Computed values

PET-OMat-S (machine-learned potential) predicts that YCu2Ga2 (P4/nmm) has a V/N of 17.2 Å^3/atom.
MACE-MPA-0 (machine-learned potential) predicts that Mn2Te3 (P6_3/mcm) has a V/N of 24.8 Å^3/atom.
In the lab, LiAlSi2O6 (C2/c) shows a volume of 9.74 Å³/atom (diffraction). rigid-ion Morse (force field) gives spodumene (LiAlSi2O6) a V/N of 9.8 Å^3/atom.
DFT-r2SCAN gives Mg2IrZn2 (C2/c) a V/N of 15.5 Å^3/atom.
DFT-PBEsol predicts that Hg2Zn3S4Te (Cm) has a V/N of 23.4 Å^3/atom.
DFT-r2SCAN predicts that Sc2ZnGa (Fm-3m) has a V/N of 18.5 Å^3/atom.
DFT-HSE06 predicts that Ag4Al3 (R3) has a V/N of 16.7 Å^3/atom.
DFT (LDA) predicts that SrCaRhAgN (Pmmm) has a V/N of 19.3 Å^3/atom.
DFT-PBEsol gives Pt2Cu (Pnma) a V/N of 14.0 Å^3/atom.
DFT-PBEsol predicts that SrPb2Te3 (P-3m1) has a V/N of 34.5 Å^3/atom.
PET-OMat-S (machine-learned potential) predicts that LiInMn4Rh6 (I4/mmm) has a V/N of 14.3 Å^3/atom.
DFT-r2SCAN gives Ba2SrO3 (Immm) a V/N of 19.9 Å^3/atom.
r2SCAN+rVV10 predicts that Ba2Au (I4/mcm) has a V/N of 39.8 Å^3/atom.
MACE-MPA-0 (machine-learned potential) predicts that La8Ir3 (R-3) has a V/N of 33.0 Å^3/atom.
As measured, HoAu2 (I4/mmm) has a volume of 20.15 Å³/atom (diffraction). DFT-r2SCAN gives HoAu2 (I4/mmm) a V/N of 20.9 Å^3/atom.
DFT-PBEsol gives SrZnGa3 (Fmm2) a V/N of 20.0 Å^3/atom.